Q: What does r2SCAN+rVV10 give for beta-InSe (P63/mmc) (remark: without LO-TO splitting)?
A: The maximum zone-center phonon frequency (no LO-TO splitting) is 228 1/cm.
In the lab, InSe (P63/mmc) shows a highest zone-centre phonon of 227 cm⁻¹ (micro-Raman at room temperature).

Task: estimate the LDA result for ZrMoS4 (P-6m2) (-2.4% biaxial strain in the (0001) plane) (remark: without LO-TO splitting).
Answer: maximum zone-center phonon frequency (no LO-TO splitting) 447 1/cm

Task: estimate the GGA-PBEsol result for ordered Mg₀.₅Zn₀.₅Se (P3m1) (+2.25% uniaxial strain along [0001]) (remark: without LO-TO splitting).
Answer: maximum zone-center phonon frequency (no LO-TO splitting) 285 1/cm

Q: What does MACE-MPA-0 (machine-learned potential) give for AlScIn₂N₄ (I-4) (remark: without LO-TO splitting)?
A: The maximum zone-center phonon frequency (no LO-TO splitting) is 626 1/cm.

Task: estimate the GGA-PBE result for a sheet of germanium selenide (+1% biaxial strain in its plane) (remark: without LO-TO splitting).
Answer: maximum zone-center phonon frequency (no LO-TO splitting) 233 1/cm

Q: What does MACE-MPA-0 (machine-learned potential) give for hafnium germanate (P-4m2) (remark: without LO-TO splitting)?
A: The maximum zone-center phonon frequency (no LO-TO splitting) is 708 1/cm.

Task: estimate the GGA-PBE result for ordered Hf₀.₅Ti₀.₅O₂ (P-4m2) (remark: without LO-TO splitting).
Answer: maximum zone-center phonon frequency (no LO-TO splitting) 680 1/cm

Task: estimate the GGA-PBEsol result for Hf₂ZrO₆ (C222) (on the lattice of GeHf2O6) (remark: without LO-TO splitting).
Answer: maximum zone-center phonon frequency (no LO-TO splitting) 1041 1/cm

Task: estimate the LDA result for ordered InTe₀.₅Se₀.₅ (R3m) (remark: without LO-TO splitting).
Answer: maximum zone-center phonon frequency (no LO-TO splitting) 220 1/cm

Q: What does MACE-MPA-0 (machine-learned potential) give for LiFe2ZnAs2 (P4mm) (remark: without LO-TO splitting)?
A: The maximum zone-center phonon frequency (no LO-TO splitting) is 387 1/cm.

Q: What does rev-vdW-DF2 give for MoSTe (R3m) (remark: without LO-TO splitting)?
A: The maximum zone-center phonon frequency (no LO-TO splitting) is 402 1/cm.

Task: estimate the PET-OMAD-S (machine-learned potential) result for Nb₃W (R-3m) (remark: without LO-TO splitting).
Answer: maximum zone-center phonon frequency (no LO-TO splitting) 214 1/cm